Crystal & Space group & Case & Method & Remark & Result & lab value \\
\hline
TaMo3S8 & P-6m2 & +1.5% biaxial strain in the (0001) plane & GFN1-xTB (tight binding) & doubtful: it relaxed to a cell whose proportions differ from the given one's by over 8% & average DOS within approximately ±0.4 eV of the Fermi level 0.226 states/eV per atom; strain energy per atom 4.813 meV/atom; half-trace of the in-plane stress tensor (compression negative) 2.740 GPa & - \\
hexagonal sodium disulfide & P6_3/mmc, No. 194 & - & DFT (r2SCAN) & - & mean atomic volume 27.3 A^3/atom & NaS (R-3m): volume 26.23 Å³/atom (diffraction) \\
wurtzite zinc oxide & - & - & TASK & - & calculated E_gap 2.04 eV & band gap 3.3 eV (298 K) \\
tetragonal Na2K2OI2 & I4/mmm, No. 139 & biaxially strained by +2.4% in the (001) plane & DFT-PBEsol & - & calculated E_gap 1.44 eV & - \\